How well do first-principles methods describe Yb4Cu2Sn5 (Pmmn)?

Volume. Calculations give 24.35 Å³/atom with r2SCAN meta-GGA. In the lab it is 24.60 Å³/atom (293 K, diffraction).